Calculated properties

calcium iridate (CaIrO3) (space group P21/c, no. 14); r2SCAN meta-GGA; average volume per atom: 11.9 Å3/atom [measured: CaIrO3 (Cmcm): volume 11.31 Å³/atom (293 K, diffraction)]
Be2GaAlAs2Te2 (space group Pm); HSE06 hybrid DFT; calculated bandgap energy: 1.99 eV
KMg2InO4 (space group P2/m, no. 10); G₀W₀@r²SCAN; calculated Eg^QP (G₀W₀): 5.12 eV
HfMo6S14Br6Cl6 (space group R-3m, no. 166); r²SCAN+D4; mass density: 3.67 g/cc; E_compound − E_competing phases: 24 meV/atom